Na2SrVO(PO4)2 (Pnma): theory against experiment

Volume. Calculations give 12.04 Å³/atom with r2SCAN+U. Experiment gives 12.05 Å³/atom (diffraction).